DFT results

Calculations on the MgHf4InN2(11-20) surface [P-6m2] (8.0 Å film) with r2SCAN+SOC yield a density of states within about 0.2 eV of the Fermi level of 0.568 states/eV per atom.
Calculations on a Mg substitutional on Y (MgY) in yttrium disilicide [P6/mmm] (1 in 8) with r²SCAN yield a density of states within about 0.4 eV of the Fermi level of 0.486 states/eV per atom.
With rVV10, we obtain for a neutral Sn vacancy (site 2 of 2) in ZrSn4Se10 [P-3m1] (45-atom cell) (remark: doubtful) a net spin moment of the cell of 0.222 μB and a largest spin moment on one atom of 0.057 μB.
With GGA-PBEsol, we obtain for a neutral vacant Sn site (VSn) (next to 1 Co and 8 Sn) in CoSn8 [P31m] (27-atom cell, Co-rich) a formation energy of 0.45 eV.
Calculations on neutral Mg on the Sr site (MgSr) in Sr3MgP [Pm-3m] (40-atom cell, from the pure elements) with r²SCAN yield a formation energy of 1.30 eV.
Calculations on LaPd2Ga [R-3m] with rev-vdW-DF2 yield a calculated band gap of 0.00 eV.
Calculations on In8GaSn6 [R-3] with PET-OMAD-S (machine-learned potential) yield a bulk modulus of 44 GPa.
Calculations on a Pd substitutional on Ir (PdIr) (site 2 of 3) in Sc3Ir2Ni [P-3m1] (1 in 12) with GGA-PBEsol yield a density of states within about 0.4 eV of the Fermi level of 0.507 states/eV per atom.
Calculations on the Tl2MnCl2Br4(101) surface [I4/mmm] (22.8 Å film) with HSE yield a calculated band gap of 1.14 eV.
With GGA-PBEsol, we obtain for the Fe8Co2Si(100) surface [C2/m] (6.9 Å film) a surface energy of 3.15 J/m².
With PET-OMat-S (machine-learned potential), we obtain for a neutral vacant Pt site (VPt) (next to 4 Fe and 8 Ni) in Fe3Pt4Ni5 [P-4m2] (48-atom cell, from the pure elements) a formation energy of 2.35 eV.
Calculations on Ti3Fe5RuSi3 [Imm2] with HSE yield a shear modulus (Hill average) of 182.5 GPa, a Young's modulus (Hill average) of 443.8 GPa, a Poisson's ratio (Hill average) of 0.216, a longitudinal speed of sound in a polycrystal of 8.294 km/s, a transverse speed of sound in a polycrystal of 4.992 km/s and an elastic Debye temperature of 728.4 K.
With r2SCAN+rVV10, we obtain for a Cu substitutional on Ru (CuRu) (next to 4 Al, 6 Ru and 4 Ta) in TaRu5Al4 [P4/mmm] (1 in 20) a substitution energy of 1.25 eV.
With MACE-MPA-0 (machine-learned potential), we obtain for CaRhSiN [P4/nmm] an elastic constant C44 of 53.45 GPa, a Poisson's ratio (Hill average) of 0.303, a longitudinal speed of sound in a polycrystal of 5.978 km/s, a transverse speed of sound in a polycrystal of 3.178 km/s and an elastic Debye temperature of 421.9 K.
With HSE, we obtain for a P substitutional on Te (PTe) in Na3TeH [P63/mmc] (1 in 6) (remark: doubtful: it includes the strain energy of another functional's geometry) a substitution energy of 3.30 eV.
With r2SCAN+D3(BJ), we obtain for Ta2WTeS5 [Cm] a calculated band gap of 0.00 eV.
With GGA-PBEsol, we obtain for the NiTi(100) surface [P21/m] (11.3 Å film) a density of states within about 0.2 eV of the Fermi level of 0.918 states/eV per atom.
Calculations on the TiTaMo3(100) surface [Fmm2] (9.5 Å film) with GGA-PBEsol yield a surface energy of 3.27 J/m².
Calculations on CsCO [I4/mmm] with r²SCAN yield a volume of 21.6 Å³ per atom.
With SevenNet-0 (machine-learned potential), we obtain for Au5CuNi3 [Fmm2] (remark: doubtful: it relaxed to a cell whose proportions differ from the given one's by over 8%) a volume of 15.1 Å³ per atom.
With HSE, we obtain for a neutral vacant N site (VN) in Zr6CN [P-31c] (32-atom cell) a density of states within about 0.4 eV of the Fermi level of 0.658 states/eV per atom.
Calculations on LaPtPdIn [P-6m2] with r²SCAN yield a density of states within about 0.2 eV of the Fermi level of 0.466 states/eV per atom.
Calculations on NiCuSn2 [Pmma] with r²SCAN yield a lattice constant a of 5.018 Å, a lattice constant b of 4.030 Å and a lattice constant c of 7.121 Å.
Calculations on NiBiSe [P213] with r²SCAN yield a lattice constant a of 6.220 Å. Measurements on it find a = 6.214 Å.